1. rhombohedral bismuth(III) selenide: r2SCAN+rVV10 mean atomic volume 29.1 A^3/atom; vs experiment: volume 28.38 Å³/atom (diffraction)
2. ferroelectric LN [R3c], uniaxial strain ∥ [11-20]: -1.5%, transverse dimensions constant: DFT (PBE) (remark: without LO-TO splitting) ω_max(Γ) 863 cm⁻¹; vs experiment: unstrained LiNbO3 (R-3): highest zone-centre phonon 738 cm⁻¹ (powder, Raman scattering)
3. rhombohedral BaAl2SnO6 [R32]: DFT (PBE) (remark: doubtful: it includes the strain energy of another functional's geometry) formation enthalpy -2.24 eV per atom
4. SrAlSn [P-6m2]: PET-OMat-S (machine-learned potential) B0 42 GPa